DFT results

GFN1-xTB (tight binding) run on Pt in Fm-3m, No. 225 finished: V/N = 17.3 Å^3/atom; vs experiment: volume = 15.09 Å³/atom (diffraction)
PBEsol run on AuCNS in R3m, No. 160 finished: V/N = 20.6 Å^3/atom
r²SCAN run on CdHgS2 in P-4m2, No. 115, under an applied pressure of 4 GPa finished: V/N = 24.2 Å^3/atom
HSE06 run on CdAlAsS in R3m, No. 160 finished: V/N = 23.9 Å^3/atom